Calculated properties

formula  space group  functional  rigidity modulus μ of the isotropic aggregate [GPa]  isotropic Young's modulus [GPa]  polycrystalline Poisson's ratio ν  elastic constant C$_{11}$ [GPa]  elastic constant C$_{12}$ [GPa]  elastic constant C$_{13}$ [GPa]  experiment
Li2B4O7  I41cd  revPBE  40.1  90.7  0.132  117  14.2  26.3  C11 = 128.4 GPa (single crystal, 298 K), C12 = 1.1 GPa, C13 = 30 GPa (single crystal)